Calculated properties

YS (P63/mmc), started as NiAs type
functional: DFT-PBEsol
volume: 20.8 A^3/atom
experiment: YS (Fm-3m): volume 20.65 Å³/atom (diffraction)

Hf3 P4 Ti1 (P3m1, no. 156)
functional: MACE-MPA-0 (machine-learned potential)
volume: 17.3 A^3/atom